Computed values

According to rVV10, Zn2Mo3O8 [P63mc] has an E_form of -2.0 eV atom⁻¹.

Experiment gives Mg2Si (Fm-3m) a = 6.403 Å (cubic). According to optB86b-vdW, cubic Mg2Si has a lattice parameter a of 6.341 Å.

Experimentally, CsPb2Br5 (I4/mcm) has a bulk modulus of 11.5 GPa (tetragonal layered, high-pressure diffraction). At the revPBE level, tetragonal CsPb2Br5 [I4/mcm] shows a bulk modulus of 7 GPa.

Experiment gives FeCr2O4 (Fd-3m) a = 8.38 Å (spinel). According to revTPSS, chromite (FeCr2O4) has a lattice parameter a of 8.347 Å.

Experiment gives BiMn2O5 (Pbam) a = 7.53, b = 8.528, c = 5.754 Å (orthorhombic Pbam, phase P1 (magnetic ground state), 10 K, synchrotron powder XRD, on the paper's own axes). At the HSEsol level, BiMn2O5 [Pbam] shows a lattice parameter a of 7.486 Å, a lattice constant b of 8.465 Å and a c-axis lattice parameter of 5.680 Å.

Measurements on Fe4O5 (Cmcm) find a volume of 9.94 Å³/atom (diffraction). According to HSEsol, Fe4O5 [Cmcm] has a mean atomic volume of 10 Å^3/atom.

At the PBE0 level, perovskite NaMnF3 shows a polycrystalline shear modulus G of 28.7 GPa, an isotropic modulus of elasticity E of 74.8 GPa, an isotropic Poisson ratio ν of 0.305, a stiffness matrix element C11 of 118 GPa, a stiffness matrix element C12 of 41.2 GPa and a stiffness matrix element C13 of 50.8 GPa.

Measurements on Ho (P63/mmc) find an ordered moment of 9.5 μB (hexagonal, for Ho, neutron diffraction). According to rev-vdW-DF2, hcp Ho [P63/mmc] (remark: 4f moments left out) has a site-resolved spin magnetic moment of Ho of 0.00 μB.

At the vdW-DF3-opt2 level, monoclinic TaNi3 shows a site-resolved spin magnetic moment of Ni of 0.00 μB.

At the G₀W₀@r2SCAN level, vacancy-ordered double perovskite Cs2TeBr6 (structure from r2SCAN with the rVV10 vdW correction) shows a theoretical smallest direct gap of 3.69 eV.

When SrMg3SiN4 (I41/a) is measured, the optical gap is 3.9 eV (tetragonal, UCr4C4-type). At the r2SCAN0 level, SrMg3SiN4 [I41/a] shows a theoretical electronic band gap of 5.0 eV.

At the BLYP level, K2EuSiSe5 [P21/c] shows a site-resolved spin magnetic moment of Eu of 6.83 μB.